{"formula": "Hf₃Zr₂MnGaSb₂", "sg": "Amm2", "case": "spin polarisation off", "xc": "vdW-DF", "electronic density of states near the Fermi level (within about 0.4 eV) [states/eV per atom]": 0.948}
{"formula": "La₂PdPtGa₄Al₈", "sg": "I4/mmm", "xc": "LDA", "electronic density of states near the Fermi level (within about 0.4 eV) [states/eV per atom]": 0.230}
{"formula": "Pt₇Co", "sg": "I4/mmm", "xc": "r²SCAN-L", "remark": "not the ground state", "electronic density of states near the Fermi level (within about 0.4 eV) [states/eV per atom]": 1.174, "maximum atom-resolved spin moment [μB]": 2.164}
{"formula": "Sc₈Mn₃SnN₂", "sg": "Amm2", "case": "at the lattice parameters of Sc₈SnGe₃N₂", "xc": "r2SCAN", "electronic density of states near the Fermi level (within about 0.4 eV) [states/eV per atom]": 0.811, "electron spin polarization in an energy window around EF [%]": -14.31, "maximum atom-resolved spin moment [μB]": 4.065}
{"formula": "ScZrP2", "sg": "P4/mmm", "xc": "MS-B86bl", "electronic density of states near the Fermi level (within about 0.4 eV) [states/eV per atom]": 0.330}
{"formula": "Ba₃Cu₆SiGe₂", "sg": "C2/c", "xc": "r2SCAN", "electronic density of states near the Fermi level (within about 0.4 eV) [states/eV per atom]": 0.403, "energy relative to the C2/m ordering with 67% unlike pairs [meV/atom]": -0.019}
{"formula": "Ta₂NbWCo₈", "sg": "P4̄m2", "xc": "HSE06", "electronic density of states near the Fermi level (within about 0.4 eV) [states/eV per atom]": 0.783}
{"formula": "Rh6Cu3AlIn2", "sg": "C2/m", "xc": "HSE06", "electronic density of states near the Fermi level (within about 0.4 eV) [states/eV per atom]": 0.615}
{"formula": "AlGa₃Sn₄S₄", "sg": "Pm", "xc": "HSEsol", "remark": "doubtful: the cell's symmetry or starting geometry may have kept it from a lower structure", "electronic density of states near the Fermi level (within about 0.4 eV) [states/eV per atom]": 0.281}
{"formula": "NbWCo₆", "sg": "P3̄m1", "case": "at the lattice parameters of NbWIr₆", "xc": "r2SCAN", "electronic density of states near the Fermi level (within about 0.4 eV) [states/eV per atom]": 1.310, "electron spin polarization in an energy window around EF [%]": -27.81, "maximum atom-resolved spin moment [μB]": 1.578}
{"formula": "ZrTiVN₄", "sg": "Cmc2₁", "xc": "r2SCAN", "electronic density of states near the Fermi level (within about 0.4 eV) [states/eV per atom]": 0.294}
{"formula": "Sn₃CuNi₂", "sg": "R3̄c", "case": "at the lattice parameters of Sn₃CuAg₂", "xc": "r2SCAN", "electronic density of states near the Fermi level (within about 0.4 eV) [states/eV per atom]": 0.602, "modulus of rigidity (Hill average) [GPa]": 24.00, "VRH-averaged elastic modulus E [GPa]": 56.25, "elastic constant C11 [GPa]": 56.23, "elastic constant C12 [GPa]": 12.60, "elastic constant C13 [GPa]": 14.88}
{"formula": "HfCoSi", "sg": "Pnma", "case": "(001) in-plane biaxial strain of +2.4%", "xc": "HSE06", "electronic density of states near the Fermi level (within about 0.4 eV) [states/eV per atom]": 0.478}
{"formula": "W2Mo2NbCrC6", "sg": "Cm", "case": "-3.6% biaxial strain in the (001) plane", "xc": "LAK", "electronic density of states near the Fermi level (within about 0.4 eV) [states/eV per atom]": 0.299}
{"formula": "C₄N₅S₃", "sg": "P1̄", "case": "pressure: 6 GPa", "xc": "BEEF-vdW", "electronic density of states near the Fermi level (within about 0.4 eV) [states/eV per atom]": 0.143}
{"formula": "VPd₃", "sg": "Fmmm", "case": "(001) in-plane biaxial strain of +2%", "xc": "PBEsol", "electronic density of states near the Fermi level (within about 0.4 eV) [states/eV per atom]": 0.874, "maximum atom-resolved spin moment [μB]": 0.872, "elastic strain energy [meV/atom]": 8.736, "mean biaxial stress (tension positive) [GPa]": 4.963}
{"formula": "Ta6TiV3Ag2", "sg": "I4mm", "case": "on the lattice of Zr6TiV3Ag2", "xc": "PBEsol", "electronic density of states near the Fermi level (within about 0.4 eV) [states/eV per atom]": 1.272}
{"formula": "PdAg₂Cu₃Sn₆", "sg": "P3m1", "xc": "SCAN+rVV10", "electronic density of states near the Fermi level (within about 0.4 eV) [states/eV per atom]": 0.346}
{"formula": "Hf5S2Se6Te2", "sg": "P3m1", "case": "-1.2% biaxial strain in the (0001) plane", "xc": "LAK", "electronic density of states near the Fermi level (within about 0.4 eV) [states/eV per atom]": 0.178}
{"formula": "4Hc-tantalum diselenide", "sg": "P6₃mc", "case": "(0001) in-plane biaxial strain of -0.5%", "xc": "r2SCAN", "electronic density of states near the Fermi level (within about 0.4 eV) [states/eV per atom]": 0.629}
{"formula": "PtNi", "sg": "R-3m", "case": "spins alternating (0001) planes", "expt.": "Ni0.5Pt0.5 (alloy, Fm-3m): ordered moment 0.28 μB (for Ni, magnetic diffuse neutron scattering)", "xc": "BEEF-vdW", "electronic density of states near the Fermi level (within about 0.4 eV) [states/eV per atom]": 1.709, "maximum atom-resolved spin moment [μB]": 0.476}
{"formula": "Ti₄S₅Se₂Te", "sg": "P3m1", "xc": "rev-vdW-DF2", "electronic density of states near the Fermi level (within about 0.4 eV) [states/eV per atom]": 0.616}
{"formula": "W5Si3", "sg": "I4/mcm", "case": "+1.6% biaxial strain in the (110) plane", "xc": "MS-B86bl", "electronic density of states near the Fermi level (within about 0.4 eV) [states/eV per atom]": 0.591}
{"formula": "Ti₅Co₂", "sg": "C2/c", "xc": "HSE12s", "remark": "doubtful: the average over energy may be far from the value at the Fermi level itself, and can even change the other way", "electronic density of states near the Fermi level (within about 0.4 eV) [states/eV per atom]": 0.471}
{"formula": "CrPt₉Ag₂", "sg": "P4/mmm", "xc": "PBEsol", "remark": "doubtful", "electronic density of states near the Fermi level (within about 0.4 eV) [states/eV per atom]": 1.045, "maximum atom-resolved spin moment [μB]": 2.370}
{"formula": "BeZnPb₂As₄", "sg": "Fmm2", "xc": "r2SCAN", "electronic density of states near the Fermi level (within about 0.4 eV) [states/eV per atom]": 0.097}
{"formula": "La₃Cu₄Sn₄", "sg": "I4̄3m", "xc": "HSE06", "electronic density of states near the Fermi level (within about 0.4 eV) [states/eV per atom]": 0.458}
{"formula": "Au₆Sn₅", "sg": "C2/c", "case": "(001) in-plane biaxial strain of +1.5%", "xc": "r2SCAN", "electronic density of states near the Fermi level (within about 0.4 eV) [states/eV per atom]": 0.371, "elastic strain energy [meV/atom]": 0.607, "mean biaxial stress (tension positive) [GPa]": -0.141}
{"formula": "MnRhGa", "sg": "Pnma", "xc": "r2SCAN", "remark": "not the ground state", "electronic density of states near the Fermi level (within about 0.4 eV) [states/eV per atom]": 0.453, "electron spin polarization in an energy window around EF [%]": -4.52, "maximum atom-resolved spin moment [μB]": 3.672}
{"formula": "Hf₂CoIn", "sg": "P4/mmm", "case": "opposite spins on successive (100) layers", "xc": "PBEsol", "electronic density of states near the Fermi level (within about 0.4 eV) [states/eV per atom]": 0.971, "maximum atom-resolved spin moment [μB]": 0.674, "ΔE vs. the FM-initialized calculation [meV per Co atom]": 1.36}
{"formula": "LaY₃Ag₄O₄", "sg": "I4mm", "xc": "PBEsol", "electronic density of states near the Fermi level (within about 0.4 eV) [states/eV per atom]": 0.224}
{"formula": "Sc₅SiSe₄S", "sg": "C2/m", "case": "(001) in-plane biaxial strain of -3%", "xc": "PBEsol", "electronic density of states near the Fermi level (within about 0.4 eV) [states/eV per atom]": 0.223, "elastic strain energy [meV/atom]": 22.04, "mean biaxial stress (tension positive) [GPa]": -5.892}